crystal  symmetry  system  theory  remark  result  experimental value
WS$_2$  -  freestanding sheet  HSE06 hybrid DFT  -  E$_{vac}$ − E$_{CBM}$ 3.6 eV  -
In$_4$TeSe$_2$S  Cm  -  PBE+D3(BJ)  -  orientationally averaged effective hole mass (harmonic average) 0.199 m₀  -
AlGaAsSb  R3m  (11$\bar{2}$0) facet, 10.6 Å film  DFT (PBE)  -  calculated energy gap 0.6 eV  -
Al$_8$Cu$_3$Pt$_2$Co$_3$  Pmm2  -  MACE-MPA-0 (machine-learned potential)  -  ΔE$_f$ -0.5 eV per atom  -
GeSnSi$_2$O$_8$  Immm  -  DFT-LDA  -  ΔE$_f$ -2.5 eV per atom  -
GaCr$_3$  Pm$\bar{3}$n  substitutional Ge impurity at the Ga site (Ge$_{Ga}$), 25% Ge  rSCAN  -  near-Fermi-level density of states (DOS, window half-width ≈ 0.4 eV) 0.668 states/eV per atom  -
Ir4Ni4Ge3Si5  Pm  -  DFT (PBEsol)  -  near-Fermi-level density of states (DOS, window half-width ≈ 0.4 eV) 0.335 states/eV per atom  -
NiPdB  Pmn2$_1$  (100) facet, 6.1 Å film  DFT-LDA  -  calculated energy gap 0.0 eV  -
MgCu2SnSe4  C2/m  (100) surface, 19.0 Å film  DFT (PBE)  -  work function φ 5.4 eV  -
diamond cubic Si  -  -  DFT (PBE)  -  volume 20 Å³/atom  volume 20.02 Å³/atom (diffraction)
L12 Al$_3$Sc  -  (111) facet, 7.1 Å film  DFT (PBE)  doubtful: it includes the strain energy of another functional's geometry  surface energy 1.3 J/m2  -
Pb$_3$BaS$_2$O$_{10}$  Cm  -  DFT (PBE)  -  volume 17 Å³/atom  -